{"formula": "MoCo₂Al", "sg": "Fm3̄m, cubic", "case": "uniaxial [001] strain of +3%, laterally clamped", "xc": "DFT-r2SCAN", "density of states within about 0.2 eV of the Fermi level [states/eV per atom]": 0.555, "mean Fermi velocity [10⁵ m/s]": 3.107, "spin polarisation near the Fermi level [%]": 93.00, "largest spin moment on one atom [μB]": 1.339}
{"formula": "EuFe2PAs", "sg": "I4mm", "xc": "DFT-PBE", "largest spin moment on one atom [μB]": 6.491}
{"formula": "trirutile magnesium antimonate", "case": "+3% (001) biaxial strain", "xc": "PET-OMat-S+D3(BJ) (machine-learned potential)", "energy relative to the unstrained cell [meV/atom]": 18.78, "mean in-plane stress, positive in tension [GPa]": 8.328}
{"formula": "Cu2O", "sg": "Pn-3m", "case": "+1.2% biaxial strain in the (110) plane", "xc": "DFT-PBEsol", "density [g/cm³]": 6.261, "mean distance to the nearest neighbour [Å]": 1.834, "shortest distance from O to its first shell of neighbours [Å]": 1.833, "longest distance from O to its first shell of neighbours [Å]": 1.835, "strain normal to the (110) plane [%]": -2.232, "experiment": "unstrained Cu2O (Pn-3m): density 6.04 g/cm³ (298 K)"}
{"formula": "GaAl₂", "sg": "P3̄m1, trigonal", "case": "-1.2% (0001) biaxial strain", "xc": "DFT (LDA)", "remark": "doubtful: the k-mesh, or the interpolation on it, may be too coarse; without LO-TO splitting", "highest zone-center phonon frequency [cm⁻¹]": 268}
{"formula": "Pb₂SnTiO₆", "sg": "R3m, rhombohedral", "case": "-2% (0001) biaxial strain", "xc": "DFT-PBE", "lattice constant a [Å]": 5.627, "lattice constant c [Å]": 14.39, "density [g/cm³]": 8.545, "mean distance to the nearest neighbour [Å]": 2.084, "shortest distance from O to its first shell of neighbours [Å]": 1.913, "longest distance from O to its first shell of neighbours [Å]": 2.119}
{"formula": "Al3PAs2", "sg": "P3m1", "xc": "PET-OMAD-S (machine-learned potential)", "bulk modulus [GPa]": 72}
{"formula": "CuAlTe₂ (copper aluminum ditelluride)", "sg": "R3̄m, rhombohedral", "xc": "DFT-PBEsol", "lattice constant a [Å]": 3.955, "lattice constant c [Å]": 19.25, "density [g/cm³]": 6.605, "mean distance to the nearest neighbour [Å]": 2.776, "experiment": "CuAlTe2 (chalcopyrite, I-42d): density 5.5 g/cm³"}
{"formula": "NbMoN₂", "sg": "P3̄m1, trigonal", "xc": "DFT-PBE", "density of states within about 0.2 eV of the Fermi level [states/eV per atom]": 0.384, "mean Fermi velocity [10⁵ m/s]": 6.146}
{"formula": "Nb₂O₃Se", "sg": "P3m1, trigonal", "case": "under biaxial strain of +3% in the (0001) plane, other dimensions fixed", "xc": "PBE+D3(BJ)", "density of states within about 0.2 eV of the Fermi level [states/eV per atom]": 0.998, "energy relative to the unstrained cell [meV/atom]": 31.02, "mean in-plane stress, positive in tension [GPa]": 11.33}
{"formula": "CuSbS₂ (copper antimony disulfide)", "sg": "Pnma, orthorhombic", "case": "shear strain of +3.6% between the [100] and [001] directions", "xc": "DFT-HSE06", "calculated band gap [eV]": 1.48, "experiment": "CuSbS2 (Pnma): band gap 1.5 eV (direct, p-type)"}
{"formula": "Li2PBiO6", "sg": "R3", "xc": "mBJ", "remark": "doubtful", "hole mass (harmonic mean over directions) [m_e]": 3.785}
{"formula": "ordered Cd₀.₅Zn₀.₅Se", "sg": "R3m, rhombohedral", "case": "+2% (0001) biaxial strain", "xc": "GLLB-SC", "calculated smallest direct gap [eV]": 1.588, "experiment": "unstrained Cd0.5Zn0.5Se (alloy, F-43m): band gap 2.1 eV (experimental value quoted from Adachi's 2009 compilation)"}
{"formula": "InP", "sg": "I4/mcm", "xc": "WC", "density of states within about 0.2 eV of the Fermi level [states/eV per atom]": 0.543}
{"formula": "CdGeO₂", "sg": "Pnma, orthorhombic", "xc": "rev-vdW-DF2", "formation energy [eV per atom]": -1.13}
{"formula": "TiVO₄", "sg": "I4̄m2, tetragonal", "case": "-1.2% [001] uniaxial strain", "xc": "DFT-PBE", "remark": "doubtful: the average over energy may be far from the value at the Fermi level itself, and can even change the other way", "density of states within about 0.2 eV of the Fermi level [states/eV per atom]": 0.543, "spin polarisation near the Fermi level [%]": 94.46}
{"formula": "CoPtNi", "sg": "Imm2, orthorhombic", "case": "-2% (001) biaxial strain", "xc": "MACE-MPA-0 (machine-learned potential)", "volume [Å³ per atom]": 12.5}
{"formula": "RuNi3Si8", "sg": "P4/mmm", "xc": "DFT-r2SCAN", "volume [Å³ per atom]": 13.4}
{"formula": "HgTe", "sg": "F-43m", "xc": "HSEsol", "calculated band gap [eV]": 0.00, "experiment": "band gap 0.0 eV (300 K)"}
{"formula": "SbBN₂", "sg": "P6̄m2, hexagonal", "xc": "PET-OMat-S (machine-learned potential)", "remark": "doubtful: it includes the strain energy of another functional's geometry", "formation energy [eV per atom]": 1.50}
{"formula": "ordered Mg₂Sn₀.₅Si₀.₅O₄", "sg": "C2/m, monoclinic", "xc": "DFT-PBE", "elastic Debye temperature [K]": 645.8, "hole mass (harmonic mean over directions) [m_e]": 3.591}
{"formula": "Ti₂RuFeO₆", "sg": "R3, rhombohedral", "xc": "PET-OMat-S (machine-learned potential)", "remark": "doubtful: it relaxed to a cell whose proportions differ from the given one's by over 8%", "volume [Å³ per atom]": 10.6}
{"formula": "In₃P₂Sb", "sg": "P3m1, trigonal", "xc": "revTPSS", "remark": "doubtful: it includes the strain energy of another functional's geometry", "formation energy [eV per atom]": -0.07}
{"formula": "Pb₃S₂Se", "sg": "P3̄m1, trigonal", "case": "-0.75% [112̄0] uniaxial strain", "xc": "DFT-r2SCAN", "calculated band gap [eV]": 0.46}